A two-dimensional (2D) nanosheet of PbI$_{2}$ [Cmce, No. 64] (1 layer thick) was studied in DFT-LDA, where its calculated smallest direct gap equals 2.762 eV. As measured, PbI2 (R-3m) has a band gap of 2.98 eV (film, 1 layer, scanning tunnelling spectroscopy). A (001)-cut slab of ScN (approx. thickness 9 Å, Al instead of the outermost Sc) was studied in DFT (PBE), where its calculated smallest direct gap equals 0.551 eV. SnGeSe2 [Cmc21] was studied in DFT (r2SCAN), where its calculated smallest direct gap equals 0.475 eV. Within HSE06@PBE, a two-dimensional (2D) nanosheet of tungstenite (WS$_{2}$) [P6$_{3}$/mmc, No. 194] (1 layer thick) is found to have a calculated smallest direct gap of 2.427 eV. Measurements on WS2 (P63/mmc) find a smallest direct gap of 1.97 eV (roughly, as the A exciton's energy, at an unstated temperature, by spectroscopic ellipsometry, on exfoliated multilayer flakes). A sheet of alpha-GeSe [Pnma] (2 layers) was studied in DFT-LDA, where its calculated smallest direct gap equals 0.981 eV. In experiments on GeSe (Pnma), the smallest direct gap is 1.52 eV (nanostructure, 4 layers, diffuse reflectance). Within DFT (r2SCAN), the (100) surface of Cd5S2Se2Te [I-4m2] (6.5 Å film) is found to have a calculated smallest direct gap of 1.566 eV. A two-dimensional (2D) nanosheet of Mg$_{2}$SiSe$_{6}$S [R3, No. 146] (2L) was studied in hybrid DFT (HSE06) (remark: doubtful: the step to a band edge, which was taken from another method's bands, may not hold here), where its calculated smallest direct gap equals 0.923 eV. Within optB88-vdW, a sheet of 3R-MoSe2 [R3m] (1 layer) is found to have a calculated smallest direct gap of 1.483 eV. Measurements on bulk MoSe2 (P63/mmc) find a smallest direct gap of 1.54 eV (spectroscopic ellipsometry). CuPt-type GaInAs$_{2}$ was studied in hybrid DFT (HSE06), where its calculated smallest direct gap equals 0.480 eV. In experiments on Ga0.5In0.5As (alloy, F-43m), the band gap is 0.75 eV. Within r2SCAN+rVV10, the (10-10) surface of Cu2InAlO4 [P-3m1] (5.4 Å film) is found to have a calculated smallest direct gap of 1.527 eV. Within GLLB-SC, the (10-10) surface of 2H-SiC [P63mc] (10.7 Å film, hydrogen-capped) is found to have a calculated smallest direct gap of 4.781 eV. When bulk SiC (cubic, F-43m) is measured, the smallest direct gap is 6.0 eV (300 K). A two-dimensional (2D) nanosheet of InSbSe$_{3}$ [R3m, No. 160] (1 layer thick) was studied in PBE+D3(BJ), where its calculated smallest direct gap equals 1.284 eV. Experimentally, bulk InSbSe3 (Pnma) has a band gap of 0.92 eV (optical measurement). Li$_{2}$ClF [P4/mmm, No. 123] was studied in DFT (PBEsol), where its calculated smallest direct gap equals 6.425 eV. A two-dimensional (2D) nanosheet of ZnSe [P4/nmm, No. 129] (1 layer thick) was studied in HSE06@PBE, where its calculated smallest direct gap equals 3.376 eV. In experiments on bulk ZnSe (F-43m), the band gap is 2.7 eV (bulk). Zn3S2Se [P3m1] was studied in PBE0@PBE, where its calculated smallest direct gap equals 3.451 eV. Within hybrid DFT (HSE06), the (10$\bar{1}$0) wurtzite BP surface [P6$_{3}$mc, No. 186] (8.3 Å thick film) is found to have a calculated smallest direct gap of 2.585 eV. Experiment gives BP (F-43m) a smallest direct gap of 4.25 eV (film, photo- and electroreflectance). Within HSE06@PBE, the (10$\bar{1}$0) Mg$_{2}$ZnO$_{3}$ surface [P$\bar{3}$m1, No. 164] (5.2 Å thick film) is found to have a calculated smallest direct gap of 2.892 eV. Within DFT (PBEsol), the (100) surface of LiGaO2 [Pna21] (8.1 Å film) is found to have a calculated smallest direct gap of 2.027 eV. Experiment gives bulk LiGaO2 (Pna21) a band gap of 5.2 eV. Within DFT (r2SCAN), the (10$\bar{1}$0) wurtzite GeC surface [P6$_{3}$mc, No. 186] (8.4 Å film with H-terminated surfaces) is found to have a calculated smallest direct gap of 3.073 eV. The (010) surface of SnGeSeTe [Cm] (10.4 Å film) was studied in hybrid DFT (HSE06), where its calculated smallest direct gap equals 0.924 eV. Within HSE06@PBE, a (11$\bar{2}$0)-cut slab of Ga$_{3}$Al$_{2}$Sb$_{5}$ (approx. thickness: 9 Å, orientation: {110} (parent cubic basis), substitution: As for outermost Sb) is found to have a calculated smallest direct gap of 1.238 eV. B2 CsH was studied in HSEsol, where its calculated smallest direct gap equals 3.505 eV. In experiments on CsH (Fm-3m), the band gap is 4.4 eV (at zero pressure). Within DFT (r2SCAN), HfZrO$_{4}$ [Pmmn, No. 59] is found to have a calculated smallest direct gap of 4.784 eV. the (11$\bar{2}$0) InAlNSb surface [P3m1, No. 156] (3.9 Å thick film) was studied in DFT (PBEsol), where its calculated smallest direct gap equals 1.474 eV.